Computed values

At the PBEsol level, a 2D sheet of Sn$_{3}$Se$_{5}$S (isotropic in-plane strain of +2%) shows a calculated band gap of 0.9 eV.
At the PBEsol level, In (#194) (input structure in space group P63/mmc) shows a calculated band gap of 0.0 eV. In the lab, In (I4/mmm) shows a band gap of 0 eV (a metal, no gap).
At the HSE06@PBE level, ordered Hf$_{0.75}$Zr$_{0.25}$S$_{2}$ (#12) shows a calculated band gap of 1.7 eV.
At the PBE+D3(BJ) level, ordered Sn$_{0.5}$Ge$_{0.5}$Se$_{2}$ (#10) shows a calculated band gap of 0.0 eV.
According to PBEsol, WTi$_{3}$O$_{8}$ (#8) ((001) biaxial strain, ε$_{∥}$ = -2.4%, ε$_{⊥}$ = 0) has a calculated band gap of 0.0 eV.
According to GW (G0W0@PBE), Nb$_{2}$SnO$_{6}$ (#164) (pressurized to 6 GPa) has a calculated band gap of 1.5 eV. As measured, Nb2SnO6 (C2/c) at ambient pressure has a band gap of 2.4 eV.
According to r2SCAN+rVV10, YPb2TaO6 (Amm2) (+4.5% uniaxial strain along [010]) has a calculated band gap of 3.2 eV.
At the HSEsol level, Hg$_{6}$Se$_{5}$Te (#146) (lattice parameters set to Cd$_{6}$Se$_{5}$Te values) shows a calculated band gap of 0.0 eV.
According to HSE03, SnSiO4 (Cmmm) has a calculated band gap of 3.7 eV.
According to HSE06@PBE, cubic perovskite SrHfO$_{3}$ has a calculated band gap of 5.5 eV. Measurements on SrHfO3 (Pm-3m) find a band gap of 6.1 eV (cubic perovskite).
According to LDA+SOC, zinc-blende CdS has a calculated band gap of 0.8 eV. In experiments on it, the band gap is 2.4 eV (zincblende, 300 K, direct).
According to HSE06@PBE, InGa4PAs4 (Cm) has a calculated band gap of 0.8 eV.
At the WC level, SrInPb (#62) shows a calculated band gap of 0.0 eV.
At the PBEsol level, InGa3P4 (P3m1) shows a calculated band gap of 0.6 eV.
According to PW91, HfZrTiN$_{3}$ (#156) ((0001) biaxial strain, ε$_{∥}$ = +1.5%, ε$_{⊥}$ = 0) has a calculated band gap of 0.0 eV.
At the HSE06@PBE level, W$_{3}$MoS$_{4}$Se$_{4}$ (#25) (pressurized to 1 GPa) shows a calculated band gap of 1.2 eV.